Computed values

Pd1 Se1 Ta8 (P4/nmm) by PBE => volume 18.6 Å³/atom
Li3U2Sb3 (P63/mcm) by PBE => formation energy -0.38 eV/atom
Al2 Ca1 P2 (R3̄m) by r2SCAN => formation energy -0.89 eV/atom
Fe2 Mn1 Ni1 O6 (R3) by r2SCAN+U => density 5.44 g/cm³
As2 Ba1 Mg2 (I4/mmm) by HSE06 => net magnetic moment 0.00 μB/atom
Cs1 F3 Tl2 (Cmcm) by HSEsol => net magnetic moment 0.00 μB/atom
K2HgSe2 (Ibam) by r2SCAN => calculated band gap 1.69 eV
VOF2 (P4/nmm) by r2SCAN+U => net magnetic moment 0.00 μB/atom
Co1 Th1 (R3̄m) by r2SCAN => net magnetic moment 0.00 μB/atom
Ba1 Be1 H4 O4 (P1̄) by r2SCAN+rVV10 => formation energy -1.91 eV/atom
Ag1 Cr1 O5 S1 (C2/c) by r2SCAN+U => volume 11.7 Å³/atom
RhO(OH) (rhodium oxyhydroxide) (Pmn2₁) by r2SCAN+D4 => formation energy -1.05 eV/atom
F3 Mo7 Rb3 S14 (P1̄) by r2SCAN+rVV10 => shear modulus 17 GPa, Young's modulus 46 GPa
alpha-hafnium nitride bromide by r2SCAN => net magnetic moment 0.00 μB/atom
Au1 Na3 P2 (C2/c), no spin by PBE => density 3.84 g/cm³, cohesive energy 2.56 eV/atom
monoclinic sodium antimony disulfide by HSEsol => formation energy -0.75 eV/atom
Cu1 F6 K1 Ni1 (P4/nmm) by r2SCAN+U => calculated band gap 0.00 eV
Mn1 Os4 Ti2 V1 (I4/mmm) by r2SCAN => net magnetic moment 0.46 μB/atom
Al1 Cu1 (P4/mmm) by r2SCAN => density 5.82 g/cm³, energy above competing phases 70 meV/atom, cohesive energy 3.91 eV/atom, states at Fermi level 0.27 per eV per atom; vs experimental value: Al1 Cu1 (η, C2/m): density = 5.31 g/cm³
Ag1 Bi1 Eu1 (P6₃/mmc) by r2SCAN => volume 28.6 Å³/atom; vs experimental value: volume = 27.94 Å³/atom (diffraction)
Au1 Br2 Cs1 I1 (I4/mmm) by r2SCAN+rVV10 => formation energy -0.94 eV/atom
Ni1 O2 Zn1 (P4/mmm) by r2SCAN+U+rVV10 => net magnetic moment 0.00 μB/atom
BaLa2PdO5 (P4/mbm) by PBE => net magnetic moment 0.00 μB/atom
F6 V1 Zr1 (Fm3̄m) by PBE => volume 17.1 Å³/atom; vs experimental value: volume = 16.74 Å³/atom (diffraction)
O5 Pb3 Si1 (P1) by HSE06 => calculated least direct gap 3.58 eV
P2 S3 Se3 Ti1 (P3̄) by HSE06 => calculated band gap 2.01 eV
Ba2LaPuO6 (Fm-3m) by r2SCAN => density 7.02 g/cm³, energy above competing phases 72 meV/atom, cohesive energy 6.06 eV/atom
B6 Hf2 Ta1 (P6/mmm) by PBE => formation energy -0.90 eV/atom
CsNO2 (Cm) by r2SCAN+rVV10 => bulk modulus 11 GPa
Br1 Hf2 S5 Sb1 (P2₁/m) by PBE => density 4.16 g/cm³, energy above competing phases 23 meV/atom, cohesive energy 4.76 eV/atom
Cs3Co4O8 (Cm) by r2SCAN+U => calculated band gap 1.17 eV
Ag2 O4 Ru1 (Fd3̄m) by r2SCAN => formation energy -0.55 eV/atom